DFT results

## hexagonal cadmium monosulfide
PBEsol results
remark: without LO-TO splitting
highest-frequency Γ mode without LO–TO splitting: 295 1/cm
measured: CdS (F-43m): highest zone-centre phonon = 246 cm⁻¹ (film, 4.1 nm, 100 K, in situ resonant Raman)